r²SCAN run on Ga2Ta3B2 [Immm] (remark: doubtful: the cell and its end members may not have kept one structure) finished: formation energy referenced to the Immm phases of Ta3B4 and Ta3Ga4 = 201.9 meV per atom
r²SCAN run on LuAcO3 [Cm] (remark: doubtful: the cell's symmetry or starting geometry may have kept it from a lower structure) finished: ω_max(Γ) of the simulation cell = 557.1 cm^-1, formation energy referenced to the P-3m1 phases of Ac2O3 and Lu2O3 = 100.4 meV per atom
r²SCAN run on Sn4GeSeTe4 [R3m] finished: atomic volume = 31.0 A^3/atom
HSE06 run on ordered Si0.75Ge0.25O2 [P1] finished: E_form = -2.61 eV/atom
PBEsol run on Fe3Zr8Ge [P422] finished: net spin moment = 0.09 μB per atom
r²SCAN run on LaPt4Pd [P-6m2] finished: atomic volume = 18.6 A^3/atom
PET-OMat-S (machine-learned potential) run on Rh2Ir [P-3m1] finished: atomic volume = 14.2 A^3/atom
r²SCAN+rVV10 run on AuHf3 [Pm-3n] finished: E_form = -0.30 eV/atom
PBEsol run on Hf2MnIr [I4/mmm] finished: density of states within about 0.4 eV of the Fermi energy = 0.383 states/eV per atom
HISS run on Rh5Nb [Cmmm], -2.4% equibiaxial strain in (001) finished: atomic volume = 13.5 A^3/atom
HSE06+D3 run on InGaS3 [Cmc21], -0.75% biaxial strain in the (010) plane finished: calculated band-gap energy = 3.02 eV; vs experiment: unstrained InGaS3 (P61): band gap 2.73 eV (imaging spectroscopic ellipsometry)
SCAN run on Co2GaGe2 [P-3m1] finished: atomic volume = 13.3 A^3/atom
WC run on LuLaMgSiO6 [R3] finished: atomic volume = 10.7 A^3/atom
r²SCAN run on ordered Nb0.5Ta0.5SiC2 [P3m1], ε_[11-20] = -1.6%, uniaxial finished: atomic volume = 12.2 A^3/atom
PBEsol+D3(BJ) run on ordered LiMg0.75Zn0.25As [P-43m] finished: reciprocal of the direction-averaged inverse hole effective mass = 0.228 m_e
r²SCAN+D3(BJ)-ATM run on NbCa2N3 [C2/c] finished: wavenumber of the lowest-lying optical phonon at the Brillouin zone centre (negative if imaginary) = 47.91 cm^-1, average high-frequency dielectric constant = 6.123, directionally averaged long-wavelength refractive index = 2.474
PBEsol run on Al3CuLa3Si2 [P-62m] finished: elastic modulus C33 = 144.8 GPa, elastic modulus C44 = 76.90 GPa, Poisson's ratio (Hill) = 0.272, vL (polycrystal) = 5.027 km s⁻¹, polycrystalline transverse sound velocity = 2.814 km s⁻¹, elastic Debye temperature θD = 336.2 K
MACE-MPA-0 (machine-learned potential) run on KGeSb [P63mc] (remark: without LO-TO splitting) finished: highest phonon wavenumber at q = 0 (without LO–TO splitting) = 186 cm^-1
OFR2 run on Mn3Fe2 [P4/mmm] (remark: doubtful) finished: density of states within about 0.2 eV of the Fermi energy = 1.095 states/eV per atom, spin polarization around the Fermi energy = 68.82 %, largest atomic spin magnetic moment = 2.285 Bohr magnetons
PBEsol+DMFT run on V3P [Pm-3n] finished: largest paramagnetic-state d-shell local moment at long times = 0.094 Bohr magnetons, maximum instantaneous local moment of a d shell = 1.832 Bohr magnetons, quasiparticle mass renormalisation = 1.238
r²SCAN0 run on CsBi2F7 [Cmmm], at 5 GPa finished: calculated smallest direct gap = 5.990 eV
LDA run on rock-salt NaCl [Fm-3m] finished: Poisson's ratio (Hill) = 0.267, vL (polycrystal) = 4.858 km s⁻¹, polycrystalline transverse sound velocity = 2.740 km s⁻¹, elastic Debye temperature θD = 331.9 K; vs experiment: Poisson's ratio 0.26 (single crystal, 300 K, isotropic average of handbook single-crystal elastic constants), longitudinal speed of sound 4780 m/s, transverse speed of sound 2.59 km/s (halite), Debye temperature 321 K (0 K)
LAK run on Heusler GaMnCo2, ε_[111] = +1.5%, uniaxial finished: density of states within about 0.2 eV of the Fermi energy = 0.918 states/eV per atom, mean Fermi speed = 2.817 10⁵ m/s, spin polarization around the Fermi energy = -50.70 %, largest atomic spin magnetic moment = 3.175 Bohr magnetons; vs experiment: unstrained GaMnCo2 (L21, Fm-3m): ordered moment 3 μB (for Mn)
LDA run on V3Se2 [I4/mmm] (remark: without LO-TO splitting) finished: highest phonon wavenumber at q = 0 (without LO–TO splitting) = 371 cm^-1